| compound | space group | case | method | atomic volume [Å^3/atom] | experiment |
|---|---|---|---|---|---|
| WMoGe2Si2 | P4mm, no. 99 | -0.5% axial strain in the [110] direction | PET-OMat-S (machine-learned potential) | 14.4 | - |
| Cu6AlSn | Pmm2, no. 25 | -1.5% axial strain in the [001] direction | PBEsol | 12.9 | - |
| ZrMoC2 | P4/mmm, no. 123 | (001)-plane biaxial strain: -0.75% | PET-OMAD-S (machine-learned potential) | 11.2 | - |
| SiGe | P3m1 | -0.75% uniaxial strain along [0001] | PW91 | 22.0 | - |
| cubic perovskite cesium lead fluoride | - | -0.5% axial strain in the [111] direction | PBE+D3(BJ) | 23.4 | unstrained CsPbF3 (Pm-3m): volume 21.77 Å³/atom (diffraction) |
| InGaAlP3 | P3m1, no. 156 | - | PBEsol | 21.9 | - |
| Cd2ZnTe3 | I-4m2, no. 119 | - | Stillinger-Weber (force field) | 32.0 | - |
| NbN | P-62m | - | PBE | 11.5 | NbN (Fm-3m): volume 10.47 Å³/atom (diffraction) |
| Li2AgH3 | C2/m, no. 12 | - | BLYP | 9.4 | - |
| barium hydride | Fm-3m, no. 225 | - | SevenNet-l3i5+D3(BJ) (machine-learned potential) | 20.9 | BaH2 (Pnma): volume 18.54 Å³/atom (diffraction) |
| copper aluminum oxide | P4mm, no. 99 | - | PBE | 11.0 | CuAlO2 (R-3m): volume 10.04 Å³/atom (diffraction) |
| Li16Nb2N8O | R-3, no. 148 | (11-20)-plane biaxial strain: -1.5% | PBE | 9.5 | - |